Computed values

compound  space group  case  functional  remark  result  experiment
monoclinic Sc2GaAlN4  P2/m, #10  uniaxial [100] strain of +2%  GW (G0W0@r2SCAN)  doubtful: the result may have an error that comes from the set-up or the analysis  calculated minimum direct energy gap 2.474 eV  -
orthorhombic Ba3Sr4O7  Immm, #71  -  PBEsol0+SOC  -  calculated minimum direct energy gap 4.428 eV  -
tetragonal BaMgBiH  P4/nmm, #129  -  PBEsol  -  calculated minimum direct energy gap 0.799 eV  -
orthorhombic BaAu2GeSe4  I222, #23  -  HSE06  -  calculated minimum direct energy gap 1.283 eV  -
MgCd3S4  P-43m  -  DD-PBE0  -  calculated minimum direct energy gap 2.974 eV  -
tetragonal Sr3La2O6  I4/mmm, #139  -  TASK  -  calculated minimum direct energy gap 4.029 eV  -
trigonal potassium bismuth disulfide  P-3m1, #164  -  revPBE0  -  calculated minimum direct energy gap 3.126 eV; median energy of optical excitations 5.432 eV  KBiS2 (alloy, Fm-3m): band gap = 1.23 eV (diffuse reflectance)
orthorhombic MgScGaO4  Imma, #74  -  HISS  -  calculated minimum direct energy gap 5.807 eV  -
orthorhombic Sc2InAlN4  Cmmm, #65  -2% isotropic strain within the (100) plane  r2SCAN0  -  calculated minimum direct energy gap 2.937 eV  -
rhombohedral ordered Mg0.2Cd0.8S  R3m, #160  -2.4% isotropic strain within the (11-20) plane  PBE0  -  calculated minimum direct energy gap 3.012 eV; total energy per atom referenced to zero strain 8.215 meV atom⁻¹; average in-plane stress (tensile positive) -2.181 GPa  -
orthorhombic diyttrium triselenide  Fddd, #70  -  DD-RSH-CAM  -  calculated minimum direct energy gap 2.618 eV  -
tetragonal CaSnTe2  P4/mmm, #123  -  OFR2  -  calculated minimum direct energy gap 0.306 eV  -
trigonal ScGa4AlSb6  P3m1, #156  -  HISS+SOC  -  calculated minimum direct energy gap 1.012 eV  -
In2PAs  R3m  +2% biaxial strain in the (0001) plane  HSE06  -  calculated minimum direct energy gap 0.566 eV  -
trigonal ZnCd3S3Se  P3m1, #156  at 1 gigapascals  vdW-DF-cx  -  calculated minimum direct energy gap 0.633 eV  -
triclinic H3F2  P1, #1  at 6 gigapascals  DD-r2SCANH  -  calculated minimum direct energy gap 14.85 eV  -
triclinic Na2La4Ta2S11O  P1, #1  at 3 gigapascals  revPBE0  -  calculated minimum direct energy gap 3.090 eV  -
tetragonal Pb6CdSe7  I4/mmm, #139  -0.5% isotropic strain within the (110) plane  HSE06  -  calculated minimum direct energy gap 0.907 eV; total energy per atom referenced to zero strain 0.586 meV atom⁻¹; average in-plane stress (tensile positive) -0.656 GPa  -
rhombohedral ZnSb2Se  R3m, #160  -  r2SCAN+D3(BJ)  -  calculated minimum direct energy gap 0.590 eV  -
monoclinic scandium dioxide  C2/m, #12  uniaxial [100] strain of -1.5%  r2SCAN0  -  calculated minimum direct energy gap 6.511 eV  -
tetragonal Ca4BiTe2Br  I4/mmm, #139  at 2 gigapascals  HSE06  -  calculated minimum direct energy gap 1.631 eV  -
tetragonal PbSn4SeTe4  I4mm, #107  +2% isotropic strain within the (100) plane  HSE06  -  calculated minimum direct energy gap 0.557 eV  -
monoclinic Cu4SnSiS6  Cm, #8  -  evGW@r2SCAN  -  calculated minimum direct energy gap 1.270 eV  Cu2Sn0.5Si0.5S3 (alloy, Cc): band gap = 1.4 eV
tetragonal yttrium oxide bromide  P4/nmm, #129  -  AM05  -  calculated minimum direct energy gap 4.497 eV  -